First-principles data

NiN4H6O4 [C2/m] | r2SCAN | median photon energy of the optical transitions: 6.087 eV
Au2Se4SiZn [Pmn2_1, No. 31], -1% uniaxial strain along [001] | HSE06 | calculated bandgap energy: 1.8 eV
AlCoNiTi [P4_222, No. 93] | PBEsol | mean atomic volume: 12 A^3/atom
Pt2Pd5 [C2/m] | r2SCAN-L | calculated bandgap energy: 0.0 eV
AuPd [R-3m, No. 166], +1.5% biaxial strain in the (11-20) plane | r2SCAN | out-of-plane strain normal to (11-20): -1.528 %
vacancy-ordered double perovskite Rb2PtCl6 [Fm-3m], -0.5% biaxial strain in the (001) plane | r2SCAN | calculated smallest direct gap: 2.114 eV
reidite (zirconium orthosilicate) | r2SCAN | mean atomic volume: 10 A^3/atom; vs observed: volume = 10.09 Å³/atom (diffraction)
GaIn3N2Sb2 [Pm, No. 6] | r2SCAN+rVV10 | power reflection coefficient at 589 nm: 57.81 % | optical constant n at 589 nm: 2.531 | optical extinction coefficient at a wavelength of 589 nm: 3.395 | optical constant n at 193 nm: 1.251 | optical extinction coefficient at a wavelength of 193 nm: 1.945
Na2Se4SiSr [I-42m, No. 121] | PET-OMat-S (machine-learned potential) | frequency of the lowest Γ-point optical mode (negative values denote imaginary frequencies): 33.98 1/cm
Co3Ge [Fm-3m, No. 225] | HSE06 (remark: doubtful: it includes the strain energy of another functional's geometry) | E_f: -0.1 eV/atom
C17H13F3O5S [P-1, No. 2] | HSE06+D3(BJ) (remark: doubtful) | CBM effective mass: 4.85 m_e
As3B2Ga2N [Amm2, No. 38] | r2SCAN | calculated bandgap energy: 0.0 eV
BScN2 [P-3m1] | r2SCAN+rVV10 | CBM effective mass: 0.84 m_e
B3InN2P2 [Pmm2, No. 25], +1.5% biaxial strain in the (010) plane | r2SCAN+rVV10 | strong-absorption edge at α = 10 × 10⁴ cm⁻¹: 1.031 eV | power reflection coefficient at 589 nm: 32.56 % | optical constant n at 589 nm: 3.003 | optical extinction coefficient at a wavelength of 589 nm: 1.337 | optical constant n at 193 nm: 2.460 | optical extinction coefficient at a wavelength of 193 nm: 0.654
Ge2Nb2W [P4/mbm, No. 127] | PBEsol+DMFT | largest paramagnetic-state d-shell local moment at long times: 0.087 μ_B | max. instantaneous d moment: 1.719 μ_B | quasiparticle mass renormalisation: 1.064
Nb5Ru [P4/mmm, No. 123], -1% biaxial strain in the (001) plane | MACE-MPA-0 (machine-learned potential) | mean atomic volume: 17 A^3/atom
ZnAl2O4 spinel [Fd-3m] | HSE06 | calculated bandgap energy: 5.9 eV
LaNbO6Sr2 [C2/m, No. 12] | PBEsol | calculated smallest direct gap: 3.384 eV
C2SiZr [P-4m2, No. 115] | MS2 (remark: doubtful: it includes the strain energy of another functional's geometry) | E_f: 0.1 eV/atom
Ti2MoS4Se2 [Cm] | PBEsol+DMFT | largest paramagnetic-state d-shell local moment at long times: 0.460 μ_B | max. instantaneous d moment: 1.842 μ_B | quasiparticle mass renormalisation: 1.245
CHf2N3Zr2 [P3m1, No. 156], +1.5% biaxial strain in the (0001) plane | optB88-vdW | N(E) within ~0.2 eV of E_F: 0.257 states/eV per atom
Ta6FeSb2 [P-62m] | HISS | mean atomic volume: 18 A^3/atom
CaAg2GeS4 [I-42m], -1.5% uniaxial strain along [001], other dimensions held | HSE06 | average nearest-neighbor distance: 2.393 angstrom | shortest center-to-vertex distance in the S coordination polyhedron: 2.208 angstrom | distance from S to its farthest first-shell neighbor: 2.208 angstrom
A15 IrV3 [Pm-3n, No. 223] | optB86b-vdW (remark: doubtful) | N(E) within ~0.2 eV of E_F: 0.742 states/eV per atom
CeCuPb [P63/mmc] | PBEsol | N(E) within ~0.2 eV of E_F: 2.752 states/eV per atom | electron spin polarization in an energy window around E_F: 83.84 % | highest spin moment of any atom: 0.774 μ_B
lithium niobite [P6_3/mmc, No. 194], -3.6% uniaxial strain along [11-20], other dimensions held | TASK | reciprocal of the direction-averaged inverse hole effective mass: 0.698 m_e
Co2Te [Cmcm, No. 63] | PBEsol+DMFT | largest paramagnetic-state d-shell local moment at long times: 0.607 μ_B | max. instantaneous d moment: 1.554 μ_B | quasiparticle mass renormalisation: 1.914
vanadium digermanide [P6_222, No. 180] | PET-OMAD-S (machine-learned potential) | compression modulus: 143 GPa
C22H12S4 [P-1], at 3 GPa | MS0 (remark: doubtful) | reciprocal of the direction-averaged inverse hole effective mass: 3.101 m_e
As2SSe2 [R-3m, No. 166] | HSE06+D3(BJ) | calculated smallest direct gap: 0.680 eV
TiCo6Si5 [Cmmm] | PBEsol | N(E) within ~0.4 eV of E_F: 0.763 states/eV per atom | electron spin polarization in an energy window around E_F: -4.28 % | highest spin moment of any atom: 0.232 μ_B
CaF6Ge [P-31c, No. 163] | r2SCAN | E_f: -3.3 eV/atom